Simulation summary

Task: estimate the HISS result for intermetallic NbW<sub>2</sub>Mo<sub>3</sub> [Amm2, no. 38].
Answer: volume per atom 15.8 Å³ per atom

Task: estimate the BLYP result for VIr3 [Pm-3m].
Answer: volume per atom 14.7 Å³ per atom
Measurements on it find a volume of 13.83 Å³/atom (diffraction).

Q: What does DFT-r2SCAN give for Be<sub>2</sub>Si<sub>2</sub>BiSb<sub>3</sub> [C2, no. 5]?
A: The volume per atom is 25.2 Å³ per atom.

Q: What does PET-OMat-S (machine-learned potential) give for intermetallic CaCu<sub>2</sub>Ag<sub>2</sub> [I4/mmm, no. 139]?
A: The volume per atom is 19.2 Å³ per atom.

Task: estimate the r2SCAN+D4 result for the magnesium bismuth oxide MgBiO<sub>3</sub> [R-3, no. 148] (biaxially strained by -2% in the (10-10) plane).
Answer: volume per atom 13.0 Å³ per atom

Q: What does DFT-PBEsol give for intermetallic Mg<sub>2</sub>Pd<sub>3</sub>In [R-3m, no. 166]?
A: The volume per atom is 17.8 Å³ per atom.

Q: What does DFT-r2SCAN give for Si<sub>3</sub>Ge [C2/m, no. 12]?
A: The volume per atom is 20.7 Å³ per atom.

Task: estimate the BEEF-vdW result for Ag<sub>2</sub>MgGeS<sub>2</sub>Te<sub>2</sub> [Fmm2, no. 42].
Answer: volume per atom 28.2 Å³ per atom

Task: estimate the r2SCAN+SOC result for K<sub>2</sub>Au<sub>2</sub>SeS [Pmc2<sub>1</sub>, no. 26].
Answer: volume per atom 32.0 Å³ per atom

Q: What does SevenNet-0 (machine-learned potential) give for SnGeC<sub>3</sub>Si [Cm, no. 8]?
A: The volume per atom is 12.8 Å³ per atom.

Q: What does DFT (LDA) give for Ga<sub>2</sub>AlN<sub>2</sub>As [P3m1, no. 156] (P = 4 GPa)?
A: The volume per atom is 13.6 Å³ per atom.

Task: estimate the DFT-r2SCAN result for the tin lead germanide SnPbGe<sub>4</sub> [Cm, no. 8].
Answer: volume per atom 27.5 Å³ per atom

Task: estimate the optB88-vdW result for the calcium platinum phosphide CaPt<sub>3</sub>P [I4mm, no. 107].
Answer: volume per atom 17.9 Å³ per atom

Q: What does HISS give for HgZn3S2Se2 [Cmm2]?
A: The volume per atom is 22.5 Å³ per atom.

Task: estimate the r2SCAN+SOC result for LiScAlBiO<sub>6</sub> [R3, no. 146] (under uniaxial strain of -3% in the [1-100] direction).
Answer: volume per atom 10.8 Å³ per atom

Task: estimate the SevenNet-0+D3(BJ) (machine-learned potential) result for the lanthanum yttrium tantalum oxide LaYTa<sub>2</sub>O<sub>8</sub> [P2, no. 3] (biaxially strained by +1.2% in the (001) plane).
Answer: volume per atom 13.3 Å³ per atom

Task: estimate the PET-OMAD-S (machine-learned potential) result for the magnesium beryllium zinc selenide MgBe<sub>2</sub>Zn<sub>2</sub>Se<sub>5</sub> [R3m, no. 160].
Answer: volume per atom 20.8 Å³ per atom

Q: What does DFT-PBEsol give for intermetallic LaNi [P2<sub>1</sub>/m, no. 11]?
A: The volume per atom is 21.7 Å³ per atom.

Task: estimate the r2SCAN+D3(BJ)-ATM result for MgHg<sub>3</sub>SeTe<sub>3</sub> [R3m, no. 160] (biaxially strained by -1.6% in the (0001) plane).
Answer: volume per atom 32.5 Å³ per atom

Task: estimate the PET-OMat-S (machine-learned potential) result for TlCu2InCl6 [R-3] (at 1 GPa).
Answer: volume per atom 27.0 Å³ per atom

Task: estimate the MS0 result for the scandium rhodium platinum boride ScRh<sub>2</sub>PtB [P4/mmm, no. 123].
Answer: volume per atom 13.9 Å³ per atom

Q: What does DFT-PBEsol give for Cu<sub>2</sub>NiSiS<sub>3</sub>Te [Cm, no. 8]?
A: The volume per atom is 18.2 Å³ per atom.

Task: estimate the DFT-PBEsol result for the yttrium lutetium zirconium phosphide YLuZrP<sub>3</sub> [Cmcm, no. 63] (remark: doubtful: it relaxed to a cell whose proportions differ from the given one's by over 8%).
Answer: volume per atom 19.8 Å³ per atom

Task: estimate the DFT-r2SCAN result for scandium(III) selenide [R-3, no. 148].
Answer: volume per atom 24.7 Å³ per atom